Computed values

According to hybrid DFT (HSE06), rhombohedral ordered AlP0.5As0.5 (R3m) (under +1.2% of biaxial strain in the (0001) plane ({111} on the underlying cubic axes)) has a calculated largest spacing between adjacent energy levels near the Fermi level of 2.129 eV and a calculated gap between the highest occupied and lowest unoccupied levels of 2.129 eV. According to hybrid DFT (HSE06), the neutral Br_{i} defect in rock-salt RbBr (Fm-3m) (32-atom cell) (remark: doubtful: the cells may be in different spin or electronic states, so their differences needn't come from the stated change) has a calculated largest spacing between adjacent energy levels near the Fermi level of 4.157 eV, a calculated gap between the highest occupied and lowest unoccupied levels of 0.730 eV and a maximum local spin moment of 0.404 μB. Experimentally, undoped RbBr (Fm-3m) has an optical gap of 6.6 eV (lowest absorption peak). According to GFN1-xTB (tight binding), rhombohedral B5P3As2 (R3m) has a calculated largest spacing between adjacent energy levels near the Fermi level of 1.712 eV and a calculated gap between the highest occupied and lowest unoccupied levels of 1.712 eV. At the optB88-vdW level, Mn substituting for Mg (next to 2 Se and 2 Te) in Mg3SeTe2 (I-4m2) (6.67% Mn) shows a calculated largest spacing between adjacent energy levels near the Fermi level of 1.931 eV and a calculated gap between the highest occupied and lowest unoccupied levels of 1.931 eV. According to HSE06@PBE, the neutral Sb_{Al} defect (site 2 of 2) in orthorhombic ordered In0.25Al0.75Sb (Amm2) (32-atom cell) has a calculated largest spacing between adjacent energy levels near the Fermi level of 0.364 eV and a calculated gap between the highest occupied and lowest unoccupied levels of 0.364 eV. According to SCAN, Na substituting for Li in LiF2H (R-3m) (1 in 16) has a calculated largest spacing between adjacent energy levels near the Fermi level of 8.540 eV and a calculated gap between the highest occupied and lowest unoccupied levels of 8.540 eV. At the DFT (LDA) level, the neutral H_{i} defect in polar orthorhombic HfO2 (Pca2_1) (24-atom cell) shows a calculated largest spacing between adjacent energy levels near the Fermi level of 4.144 eV and a calculated gap between the highest occupied and lowest unoccupied levels of 0.000 eV. Experiment gives undoped HfO2 (phase not stated) a band gap of 5.68 eV (approximate value). According to DFT (r2SCAN), the Pb_{In} defect in corundum-type In2O3 (R-3c) (1 in 12) has a calculated largest spacing between adjacent energy levels near the Fermi level of 1.061 eV and a calculated gap between the highest occupied and lowest unoccupied levels of 0.000 eV. Experimentally, undoped In2O3 (rhombohedral (corundum-type), from the matched diffraction card and hexagonal indexing, R-3c) has an optical gap of 3.08 eV (powder, UV-visible absorption).